Calculated properties

## ordered Mg$_{0.75}$Cd$_{0.25}$Te$_{0.25}$Se$_{0.75}$ (Cm), (22$\bar{3}$) facet, atoms: as cut, against: water
r2SCAN+rVV10 results
remark: from the mean of two faces 0.3 eV apart
semilocal ionization energy: 5.34 eV
E$_{vac}$ − E$_{CBM}$ (semilocal DFT): 2.91 eV
E$_{CBM}$ − E(H⁺/H₂) at pH 7 (semilocal functional, vacuum energy scale): 1.11 eV
VBM depth below the O₂/H₂O level at pH 7 (semi-local functional): 0.09 eV
minimum band-edge margin for straddling the water redox potentials at neutral pH at the semi-local level: 0.09 eV

## Ga$_3$Rh$_8$Ti$_5$ (Cm)
r²SCAN results
formation energy per atom: -0.87 eV/atom

## Al$_2$Cu (Fddd)
r²SCAN results
formation energy per atom: -0.15 eV/atom
lab value: Al2Cu (I4/mcm): formation enthalpy -9.75 kcal/mol, or -0.141 eV/atom (298 K)

## Ga$_2$Zn$_6$O$_9$ (P$\bar{3}$1m)
r²SCAN results
V/N: 10.0 Å^3/atom

## ScLuC (R$\bar{3}$m)
r²SCAN results
shear elastic modulus: 49 GPa
E: 122 GPa

## CuCsS$_4$ (P2$_1$2$_1$2$_1$)
r²SCAN results
magnetic moment per atom: 0.00 μB/atom

## tetragonal Mn3Ge (I4/mmm)
r²SCAN results
highest magnetic moment on any atom: 3.60 μB
magnetization: 0.27 T
absolute spin polarisation at the Fermi level: 57 %
energetic preference for ferromagnetism over the lowest-lying alternative ordering: -153 meV per magnetic atom
lab value: ordered moment 1.7 μB (D0_22, for Mn, 298 K, composition Mn3.4Ge, site II, alternative solution), saturation magnetisation 0.09 T (D0_22, 298 K)

## PtAlSi (F-43m)
r²SCAN results
formation energy per atom: -0.80 eV/atom

## TaSbO$_5$ (C2), neutral vacant oxygen site (VO)
HSE results
change in net magnetic moment per vacancy: 0.00 μB

## Ta$_2$Cd$_4$O$_9$ (Cc)
r²SCAN results
bulk elastic modulus: 150 GPa

## Y$_3$Sb (P4$_2$/n)
r²SCAN results
formation energy per atom: -0.72 eV/atom

## MgTe (P4/nmm)
r2SCAN+rVV10 results
formation energy per atom: -0.93 eV/atom
lab value: MgTe (P63mc): formation enthalpy -208 kJ/mol (powder, tabulated experimental enthalpy)

## Ta4NbRe2Se2 (I4/mmm)
rev-vdW-DF2 results
volumetric mass density: 13.81 g/cm3
signed distance to the hull of all other phases (positive above): 180 meV atom⁻¹
DOS at the Fermi level: 0.79 per eV per atom

## Ta$_2$Sc$_4$N$_7$ (I4/mmm)
r2SCAN+rVV10 results
shear elastic modulus: 151 GPa
E: 375 GPa

## Sr$_2$SiAs$_2$TeO$_{12}$ (C2/m)
HSE results
V/N: 12.6 Å^3/atom

## CoYLa (Immm), neutral vacant yttrium site (VY), yttrium-rich environment
r²SCAN results
formation energy E$_f$: 2.39 eV

## Cu$_2$Li$_4$SbAsS$_8$ (P$\bar{4}$), vacant copper site (VCu)
the study of a defect (r2SCAN, against HSE06's band edges) results
defect formation energy at mid-gap under the most favorable growth conditions: 0.57 eV

## BiLaOSe$_2$ (P4/nmm), interstitial hydrogen atom (H$_{\mathrm{i}}$)
the study of a defect (r2SCAN+rVV10, against HSE06's band edges) results
defect formation energy at mid-gap under the most favorable growth conditions: 0.46 eV

## ordered K$_{0.5}$Na$_{0.5}$GaTe$_2$ (C2/c), against: water
G0W0 from r2SCAN results
bandgap calculated with G0W0: 2.40 eV

## Ca9Bi2Te6 (Cmc21)
r2SCAN+rVV10 results
magnetic moment per atom: 0.00 μB/atom

## CoAgTe$_4$ (P2$_1$/c), (001) facet
r2SCAN+rVV10 results
workfunction: 4.86 eV

## AcWO4 (Cmcm)
r²SCAN results
volumetric mass density: 9.34 g/cm3
signed distance to the hull of all other phases (positive above): 65 meV atom⁻¹
cohesive energy of the solid: 6.77 eV/atom
DOS at the Fermi level: 0.25 per eV per atom

## Th$_2$N$_2$Te (I4/mmm)
derived from a search for surface states (r2SCAN) results
fraction of the bulk semilocal band gap retained at the surface: 85 %

## MoVTiN$_3$ (R3)
GGA-PBEsol results
formation energy per atom: -1.30 eV/atom

## HfZnAlGe (Pmmm), (010) surface
r²SCAN results
specific surface energy: 1.09 J/m^2

## YAu3Zn2 (Cmmm), (010) surface
the study of adsorption in HSE06+D4 (starting from r2SCAN's structures) results
E$_{ads}$(H) from HSE06+D4: -0.29 eV
adsorption energy E$_{ads}$ of CO calculated using HSE06 with the D4 dispersion correction: -0.49 eV
E$_{ads}$(H) − E$_{ads}$(CO) (HSE06+D4): 0.20 eV

## Mn8Sb16O33 (P1)
r2SCAN+U results
formation energy per atom: -1.65 eV/atom

## Pt$_9$Rh$_3$Y$_4$ (R$\bar{3}$)
r²SCAN results
bulk elastic modulus: 189 GPa

## In5Al7N7 (P3m1), (0001) surface
r²SCAN results
remark: on the first side of (0001), next to In
activation barrier E$_a$ for dissociative adsorption of H$_2$(g) calculated with the r2SCAN functional: 1.39 eV
TS energy for H$_2$ bond scission calculated with the r2SCAN meta-GGA: 1.39 eV
r2SCAN dissociative adsorption energy of H$_2$ (adjacent fragments): 1.22 eV

## Sn5O6 (P21/c)
the study of doping limits (r2SCAN+rVV10, against HSE06's band edges) results
p-type doping limit above the VBM: 0.00 eV

## Nb$_4$Hf$_3$N$_8$ (P6$_3$/mmc), (20$\bar{2}$1) facet
r²SCAN results
specific surface energy: 2.53 J/m^2

## Tc$_{23}$Ti$_3$Si$_3$ (R3m)
r²SCAN results
V/N: 14.3 Å^3/atom